crystal  space group  case  method  remark  result  observed
TaW2Mo3C6  P3m1  +1.5% biaxial strain in the (0001) plane  r2SCAN meta-GGA  -  atomic volume 10.8 Å^3/atom  -
intermetallic FeCo4Ni3  P-4m2  -  GGA-PBEsol  -  atomic volume 10.5 Å^3/atom  -
breithauptite (NiSb)  P6_3/mmc  -  GGA-PBE  doubtful: it includes the strain energy of another functional's geometry  formation energy -0.11 eV/atom  formation enthalpy = -70.6 kJ/mol (give or take 0.019, at 298 K, by direct synthesis calorimetry)
titanium platinum silicide Ti3PtSi4  Pm  biaxial ε_∥ = +1%, (001) plane  GGA-PBEsol  -  longest Si bond length in the first coordination shell 2.744 Å; strain perpendicular to the (001) plane -1.347 %  -